Simulation summary

1. MgAuZn (Cmcm): r²SCAN+rVV10, with faces that a learned potential relaxed and DFT didn't formation energy of a 5 nm particle, from slabs that a learned potential relaxed and DFT didn't -0.242 eV per atom
2. L12 Pt3In (Pm-3m): DFT-r2SCAN volume 16.2 Å³/atom; vs measured: volume = 15.86 Å³/atom (diffraction)
3. Fe₃₁Pd₃₂Si (I4/mmm): DFT-r2SCAN density 9.77 g/cm³, energy above competing phases 18 meV/atom, cohesive energy 4.52 eV/atom, states at Fermi level 0.52 per eV per atom
4. NbTe3 (Cmcm): r²SCAN+rVV10 net moment 0.00 μB/atom
5. AgMgGaTe₃ (Cc): r²SCAN+rVV10 energy of formation -0.52 eV/atom
6. PbZr7O16 (P1): DFT-r2SCAN density 6.58 g/cm³, energy above competing phases 29 meV/atom, cohesive energy 7.04 eV/atom
7. AgCu₂SbSe₄ (I4̄), (103)-oriented surface: r²SCAN+rVV10 surface energy 0.45 J/m2
8. Cu8Mg4Ge4Te15Cl (Cm), (001) surface: DFT-r2SCAN surface energy 0.32 J/m2